| Crystal | Space group | System | Functional | Remark | Result | measured |
|---|---|---|---|---|---|---|
| alpha-LiGaO2 | - | -1% [0001] uniaxial strain | PBE0@PBE | - | theoretical smallest direct gap 6.612 eV | unstrained LiGaO2 (orthorhombic, Pna21): band gap 5.6 eV |
| Al3RhN | Pm-3m | - | LDA | - | lowest optical phonon at the zone centre (negative if imaginary) 102.7 cm⁻¹ | - |
| Lu2TaNbO8 | Immm, no. 71 | - | SCAN | - | theoretical band gap 2.72 eV | - |
| CsPbI2Br perovskite | P4/mmm, no. 123 | - | PBEsol | - | volume 46.2 Å³/atom | CsPbI2Br (P21/m): volume 48.16 Å³/atom (295 K, diffraction) |
| VSeTe | P-6m2, no. 187 | P-6m2 ordering, 30% unlike pairs | PBE+D3(BJ) | - | lattice constant a 3.405 Å; lattice constant c 12.73 Å; density 6.689 g/cm³; mean distance to the nearest neighbour 2.583 Å | - |
| HfSiO4 | P-6m2, no. 187 | under biaxial strain of -4.5% in the (0001) plane | PBEsol | - | volume 22.0 Å³/atom | unstrained HfSiO4 (I41/amd): volume 10.73 Å³/atom (diffraction) |
| Ba3NBi | Pm-3m, no. 221 | - | PBE+D3(BJ) | - | theoretical band gap 0.00 eV | - |
| ilmenite-type LiTaO3 | - | - | SevenNet-0 (machine-learned potential) | - | volume 11.5 Å³/atom | LiTaO3 (R3c): volume 10.57 Å³/atom (293 K, diffraction) |
| β-Si3N4 | - | - | HSE06@PBE | - | theoretical smallest direct gap 5.963 eV | Si3N4 (γ, spinel, Fd-3m): band gap 5.05 eV (direct) |
| GeBi2STe3 | R3m, no. 160 | - | LDA | - | formation energy -0.19 eV/atom | - |
| WTe2 | - | sheet, +3% biaxial strain in its plane | WC | - | electron affinity 3.91 eV | - |
| WCo2Cu | P3m1, no. 156 | - | MACE-MPA-0 (machine-learned potential) | - | bulk modulus 183 GPa | - |
| AgReO4 | I41/a | +3.6% biaxial strain in the (100) plane | PBEsol | doubtful | hole mass (harmonic mean over directions) 2.208 m_e | - |
| corundum-type In2O3 | - | under biaxial strain of +1% in the (0001) plane | PBE | - | energy relative to the unstrained cell 2.215 meV/atom; mean in-plane stress, positive in tension 2.846 GPa | - |
| Hf3ZrS5Se3 | Cm, no. 8 | - | r2SCAN+D3(BJ)-ATM | - | volume 23.8 Å³/atom | - |
| NbMoTe4 | Cm, no. 8 | - | r2SCAN+rVV10 | - | volume 26.1 Å³/atom | - |
| Sn2GeSiO8 | Cmmm | -2.4% uniaxial strain along [001] | MACE-MPA-0 (machine-learned potential) | - | energy relative to the unstrained cell 6.142 meV/atom; uniaxial stress, positive in tension -7.788 GPa | - |
| ordered Al0.5Ga0.5N | P3m1, no. 156 | - | rev-vdW-DF2 | - | formation energy -0.83 eV/atom | - |
| MgPb | P4/mmm, no. 123 | biaxially strained by +3.6% in the (001) plane, cell otherwise fixed | PBE | - | density of states within about 0.2 eV of the Fermi level 0.473 states/eV per atom; mean Fermi velocity 11.74 10⁵ m/s; mean in-plane stress, positive in tension 2.446 GPa | - |
| CdCo5O6 | P3m1, no. 156 | external pressure of 8 GPa | PBE | - | largest spin moment on one atom 2.475 μB | - |
| ordered ZnS0.5Se0.5 | P3m1, no. 156 | - | LDA | - | mean electron effective mass 0.13 m_e | - |
| HfW3C2 | P6_3/mmc, no. 194 | - | WC | - | formation energy 0.09 eV/atom | - |
| La3Ni4Si4 | Immm | - | PBEsol | - | volume 17.9 Å³/atom | - |
| VRu2NiSi2 | Pmc2_1, no. 26 | - | SevenNet-0 (machine-learned potential) | - | lowest optical phonon at the zone centre (negative if imaginary) 42.74 cm⁻¹ | - |
| CO2 | Ima2, no. 46 | biaxially strained by +2% in the (010) plane, cell otherwise fixed | PBE+D3(BJ) | - | energy relative to the unstrained cell 9.455 meV/atom; mean in-plane stress, positive in tension 7.913 GPa | - |
| Fe2IrPd | P4/mmm | +1.6% biaxial strain in the (001) plane | revPBE | - | theoretical band gap 0.00 eV | - |
| Fe2Mo | P6_3/mmc, no. 194 | -1% [11-20] uniaxial strain | CHGNet 0.3.0 (machine-learned potential) | - | energy relative to the unstrained cell 0.477 meV/atom; uniaxial stress, positive in tension -1.264 GPa | - |
| WRuIr2O8 | Pmmm | -4.5% biaxial strain in the (001) plane, other dimensions held | PBE | - | mean distance to the nearest neighbour 1.910 Å; shortest distance from Ru to its first shell of neighbours 1.864 Å; longest distance from Ru to its first shell of neighbours 1.976 Å | - |
| ordered Ge0.4Si0.6 | R-3m, no. 166 | under biaxial strain of +1.5% in the (11-20) plane | PBE | - | lattice constant c 49.01 Å; density 3.436 g/cm³; mean distance to the nearest neighbour 2.421 Å; shortest distance from Si to its first shell of neighbours 2.397 Å; longest distance from Si to its first shell of neighbours 2.453 Å; strain normal to the (11-20) plane -0.610 % | - |
| Hf2ZrTiO8 | P2 | - | r²SCAN | - | formation energy -3.71 eV/atom | - |
| SbSeI | Pnma, no. 62 | - | PET-OMAD-S+D3(BJ) (machine-learned potential) | - | volume 28.1 Å³/atom | volume 31.15 Å³/atom (diffraction) |
| Ga3AlP2As2 | Cm, no. 8 | - | PBE | - | lattice constant a 13.20 Å; lattice constant b 3.977 Å; lattice constant c 6.886 Å; density 4.179 g/cm³; mean distance to the nearest neighbour 2.413 Å; β of the conventional cell 100.0 ° | - |